First-principles data

Formula, Space group, Method, Result, measured
As1 Mn3 Pd3 Si2, No. 189, "r2SCAN, from the Fermi surface", mean plasma frequency 3.25 eV, -
ordered Ba0.25Sr0.5Ca0.25, No. 123, DFT-r2SCAN, density 2.64 g/cm³; cohesive energy 1.90 eV/atom; states at Fermi level 1.23 per eV per atom, -
Na2 O6 Sn1 Te1, No. 14, DFT-r2SCAN, volume 11 Å³/atom, volume = 11.35 Å³/atom (diffraction)
Al2 O8 P1 V1, No. 38, DFT-r2SCAN, static permittivity 9, -
B2 Sc1 Tc1, No. 62, "PBEsol, quasi-harmonic to first order", mean linear thermal expansion at 300 K by PBEsol 5.8 10⁻⁶/K; mean linear thermal expansion from 300 to 1000 K by PBEsol 7.2 10⁻⁶/K; mean Grüneisen parameter at 300 K by PBEsol 1.38; thermal pressure coefficient at 300 K by PBEsol 3.74 MPa/K, -
ordered CuI0.5Br0.5, No. 115, DFT-HSE06, theoretical least direct gap 2.33 eV, -
Cu2 Pd2 Sn1 Zn3, No. 69, DFT-PBEsol, energy of formation -0.3 eV/atom, -
K4OBr2, C2/m, "r2SCAN, quasi-harmonic to first order", mean linear thermal expansion at 300 K by r2SCAN 49.2 10⁻⁶/K; mean Grüneisen parameter at 300 K by r2SCAN 1.55; thermal pressure coefficient at 300 K by r2SCAN 2.10 MPa/K, -
Bi1 I4 K1 O12, No. 30, DFT-HSE06, theoretical least direct gap 4.14 eV; theoretical band gap with spin-orbit coupling 3.65 eV, -
Cs2SCl5, P4/mmm, r2SCAN+rVV10, volume 33 Å³/atom, -
Ba4AcSbTe4, I4/mmm, r2SCAN+rVV10 with independent particles and HSE06's gap, electronic permittivity by independent particles 7.09; spread of the onset of absorption between polarisations 0.80 eV; limiting solar efficiency of a film 500 nm thick 24.5 %; absorption coefficient at 589 nm 7.75 per μm, -
O1 Pb3 Zr5, No. 193, DFT-r2SCAN, net moment 0.0 μB/atom, -